DFT results

| Compound | Space group | Case | Functional | Remark | Result | measured |
|---|---|---|---|---|---|---|
| Zn2OS | No. 122 | - | r²SCAN | - | calculated band-gap energy 1.72 eV | ZnO0.5S0.5 (alloy): band gap = 2.6 eV (film) |
| Mg6Cu2Pd | No. 164 | - | HSE06 | - | DOS near EF (about ±0.2 eV) 0.259 states/eV per atom | - |
| Cd5SSe3Te | No. 107 | - | SOGGA | - | DOS near EF (about ±0.2 eV) 0.208 states/eV per atom | - |
| ZrV5O3 | No. 157 | using the ZrAg5O3 cell parameters | PET-OMat-S (machine-learned potential) | without LO-TO splitting | top zone-centre optical mode 342 1/cm | - |
| Hf3Zn | No. 123 | - | PBEsol | - | bulk modulus B 116 GPa | - |
| HgCu4 | No. 87 | - | PET-OMat-S (machine-learned potential) | without LO-TO splitting | top zone-centre optical mode 185 1/cm | - |
| β-MoNi4 | - | - | vdW-DF2 | - | heat of formation -0.08 eV atom⁻¹ | - |
| K2NiF4-type Ca2SiO4 | I4/mmm | -1% biaxial strain in the (100) plane | r²SCAN | - | cell volume per atom 10.4 Å³/atom | unstrained Ca2SiO4 (P21/c): volume = 14.02 Å³/atom (298 K, diffraction) |
| Ta2TiSi3C6 | No. 156 | applied [0001]–[11-20] shear of +2.4% | r2SCAN+SOC | - | DOS near EF (about ±0.4 eV) 0.284 states/eV per atom; E(ε) − E(0) 1.235 meV per atom; shear stress component 1.372 GPa | - |
| GaAl3N3P | No. 38 | - | r²SCAN | - | bulk modulus B 157 GPa | - |
| Tl3CO3F | No. 176 | - | PBEsol | - | heat of formation -1.27 eV atom⁻¹ | - |
| In3BN2SbP | No. 8 | - | r²SCAN | - | avg. 1NN shell distance (B site) 1.521 angstrom | - |